At the PBEsol level, monoclinic Ge3SSeTe [Cm] shows a unit-cell parameter a of 7.043 Å, a cell length b of 3.959 Å and a c of 9.613 Å.
According to MACE-MPA-0+D3(BJ) (machine-learned potential), O-site N (N_O) (5-fold site) in tetragonal TiLaRbO4 [I4mm] (site fraction 1/20) has a ΔE_sub of 4.8 eV.
According to PBEsol, Ga substituting for Si in β-Y2Si2O7 [C2/m] (1 in 6) has a ΔE_sub of 5.8 eV.
At the PBE level, β-Ga2O3(100) [C2/m] (film 6.1 angstroms in thickness) shows a CBM depth below vacuum of 5.0 eV. When it is measured, the electron affinity is 4 eV (single crystal, (100) face, photoemission spectroscopy).
According to SCAN, Ge-site In (In_Ge) (site 6 of 8) in trigonal Ge2Si [P3m1] (3.12% In doping) (remark: doubtful) has a net magnetic moment of the simulation cell (spin only) of 0.333 μB and a maximum local spin moment of 0.031 μB.
At the PET-OMat-S (machine-learned potential) level, Au substituting for Pd in Pt3PdSi2 [C222] (1 in 4) shows a ΔE_sub of 1.2 eV.
According to PBE, tetragonal VCrO4(110) [I41md] (film 4.6 angstroms in thickness) has a CBM depth below vacuum of 5.6 eV.
At the PBEsol level, orthorhombic In3As2P [Cmc21] shows an average volume per atom of 27 A^3/atom.
At the r2SCAN level, monoclinic Sn3SiO8 [P2/m] shows a G_Hill of 110.9 GPa, a modulus of elasticity (Hill average) of 286.4 GPa, a VRH Poisson's ratio of 0.291, a longitudinal sound velocity vl (polycrystalline) of 7.633 km s⁻¹, a transverse acoustic velocity vT in polycrystalline form of 4.142 km s⁻¹ and an elastic Debye temperature θD of 619.3 K.
At the LDA level, Si2CGe [R3m] shows an electronic DOS in a window of about ±0.4 eV centered on the Fermi energy of 0.206 states/eV per atom.
According to PBEsol, Ge-site As (As_Ge) in rhombohedral Ni4GeSi3 [R3] (site fraction 1/4) has a ΔE_sub of 0.6 eV.
According to LDA, zincblende GaSb(110) (film 13.0 angstroms in thickness) has a calculated bandgap of 0.4 eV. Experimentally, bulk GaSb (F-43m) has a band gap of 0.67 eV (direct).
According to PBEsol, a (100) slab of TiO2(B) [C2/m] (film 17.6 angstroms in thickness) has a CBM depth below vacuum of 4.8 eV. When TiO2 (rutile, P42/mnm) is measured, the electron affinity is 4 eV.
According to PBEsol, tetragonal Zn4CdSe5(100) [I-4m2] (film 8.2 angstroms in thickness) has a calculated bandgap of 1.8 eV. Experimentally, Cd0.2Zn0.8Se (alloy, zincblende, F-43m) has a band gap of 2.37 eV (film, 300 K, spectroscopic ellipsometry).
According to PBEsol, tetragonal Pd2SrAs2 [I4/mmm] has an electronic DOS in a window of about ±0.2 eV centered on the Fermi energy of 0.380 states/eV per atom.
According to PBEsol, a 2D sheet of Nb2VTaS8 has an electronic DOS in a window of about ±0.4 eV centered on the Fermi energy of 0.537 states/eV per atom, a spin polarization near the Fermi level of 16.90 % and a maximum local spin moment of 1.100 μB.